DFT results

When MgMo2O4 (Fd-3m, #227) is calculated with HSE, the calculated smallest direct gap is 2.62 eV, the crystal density is 5.71 g/cm3 and the energy relative to competing phases is 121 meV/atom.

We ran HSE on hexagonal gallium telluride (P63/mmc, #194) and found that its calculated smallest direct gap is 1.48 eV. Experimentally, GaTe (P63/mmc) has a smallest direct gap of 1.45 eV (film, optical transmission).

When ZnIn2SnO6 (Ibca, #73) is calculated with HSE, the calculated smallest direct gap is 2.60 eV and the calculated E_g (with SOC) is 2.60 eV.

When gamma-indium(III) selenide (P61, #169) is calculated with HSE, the calculated smallest direct gap is 1.95 eV. When it is measured, the band gap is 1.81 eV (γ).

When K4HgAs2 (R-3m) is calculated with HSE06+D3, the calculated smallest direct gap is 1.60 eV, the calculated E_g (with SOC) is 1.51 eV, the crystal density is 3.37 g/cm3 and the energy relative to competing phases is -52 meV/atom.

When K2Se5 (P212121) is calculated with HSE, the calculated smallest direct gap is 1.64 eV and the calculated E_g (with SOC) is 1.55 eV.

We ran HSE on LaGeSbO6 (P312) and found that its calculated smallest direct gap is 5.72 eV and its calculated E_g (with SOC) is 5.52 eV.

When CaCuVO4(OH) (P212121, #19) is calculated with HSE, the calculated smallest direct gap is 3.82 eV.

We ran HSE on rock-salt GeSe (Fm-3m) and found that its calculated smallest direct gap is 0.15 eV. In the lab, GeSe (Pnma) shows a smallest direct gap of 1.15 eV (single crystal, room-temperature absorption).

We ran HSE on chalcopyrite-type CuPN2 and found that its calculated smallest direct gap is 3.64 eV.

When calcite-type gallium borate is calculated with HSE, the calculated smallest direct gap is 6.31 eV.

We ran HSE on ceria (CeO2) and found that its calculated smallest direct gap is 3.67 eV and its calculated E_g (with SOC) is 3.46 eV. In the lab, it shows a smallest direct gap of 3.27 eV (cubic fluorite, powder, UV-vis absorption) and a band gap of 3.2 eV (cubic).

When Sc3Al5O12 (Ia-3d, #230) is calculated with HSE, the calculated smallest direct gap is 5.90 eV, the crystal density is 3.87 g/cm3 and the energy relative to competing phases is 32 meV/atom.

We ran HSE on calcium metaborate-I and found that its calculated smallest direct gap is 7.29 eV.

We ran HSE06+D3 on CuIn2AsTe2 (I-4m2, #119) and found that its calculated smallest direct gap is 0.78 eV, its calculated E_g (with SOC) is 0.58 eV, its crystal density is 6.07 g/cm3 and its energy relative to competing phases is 3 meV/atom.

We ran HSE on AgCuZnSiTe4 (I-4, #82) and found that its calculated smallest direct gap is 0.98 eV.